Simulation summary

BaLa2BC2O (space group Cmcm); r²SCAN; theoretical band-gap energy 0.00 eV
Li4Cd2Si2TeSe7 (space group Pm); HSE06+D3; theoretical band-gap energy 2.55 eV
LaPI (space group C2/m); HSE; theoretical band-gap energy 0.64 eV
Ba2CdTeO6 (space group Fm-3m); HSE; theoretical band-gap energy 2.87 eV; vs measured: Ba2CdTeO6 (I4/m): band gap = 3.3 eV (powder, diffuse reflectance)
NaTiS4 (space group C2/c); DD-RSH-CAM; theoretical band-gap energy 1.86 eV
YB4 (space group P4/mbm); r²SCAN; theoretical band-gap energy 0.00 eV; vs measured: band gap = 0 eV (tetragonal, a metal, no gap)
Bi3Mo4As3Te8 (space group P3); HSE; theoretical band-gap energy 0.74 eV
LaRuSi (space group P4/nmm); r²SCAN; theoretical band-gap energy 0.00 eV
In4AlAs5 (space group I-4m2); HSE; theoretical band-gap energy 0.74 eV
Cs3BS3 (space group R-3c); HSE; theoretical band-gap energy 3.15 eV
KZnH3 (space group C2/c); DD-r2SCANH with spin-orbit coupling; theoretical band-gap energy 7.06 eV
Cs3Li2Te2 (space group I4/mmm); HSE; theoretical band-gap energy 0.00 eV
Mg10GeTe12 (space group P3); HSE; theoretical band-gap energy 1.62 eV
beta′-Gd2Mo3O12; HSE; theoretical band-gap energy 5.10 eV
Cd2PCl (space group I-42d); HSE06+D3; theoretical band-gap energy 1.98 eV
Hf2Zr2TiC3N2 (space group C2/m); r²SCAN; theoretical band-gap energy 0.00 eV
LiZn6Al17Te32 (space group P1); HSE; theoretical band-gap energy 2.16 eV
Zr12O23 (space group P1); G0W0 with spin-orbit coupling; theoretical band-gap energy 2.51 eV
LiCa4FePd10O16 (space group I-42m); HSE; theoretical band-gap energy 0.35 eV
CsZn4Al5Te12 (space group P1); HSE; theoretical band-gap energy 2.70 eV
YbHf2N2 (space group R-3m); r²SCAN; theoretical band-gap energy 0.00 eV
ZnTe (space group P42/mnm); DD-RSH-CAM with spin-orbit coupling; theoretical band-gap energy 2.63 eV; vs measured: ZnTe (cubic, F-43m): band gap = 2.26 eV (300 K)
NiPt3Si4 (space group Pmn21); r²SCAN; theoretical band-gap energy 0.00 eV
Gd7TaV7O29(BO3) (space group Cm); HSE; theoretical band-gap energy 3.75 eV
Sb(N3)3 (space group P-1); G0W0 with spin-orbit coupling; theoretical band-gap energy 4.28 eV
Hf12Ta5WSi12 (space group P4/m), no spin; r²SCAN; theoretical band-gap energy 0.00 eV
Cs3CaSn2Br9 (space group Pnma); r2SCAN+rVV10; theoretical band-gap energy 2.94 eV
Sr7Ag2O12 (space group R32); HSE; theoretical band-gap energy 2.28 eV
Lu4MgAl6O16 (space group C2/m); HSE; theoretical band-gap energy 5.56 eV
Fe23RuTeS47 (space group Pm); HSE; theoretical band-gap energy 2.12 eV
BaCaTi2O6 (space group C2/c); HSE; theoretical band-gap energy 5.92 eV
YInSe2 (space group R-3m); DD-r2SCANH with spin-orbit coupling; theoretical band-gap energy 1.41 eV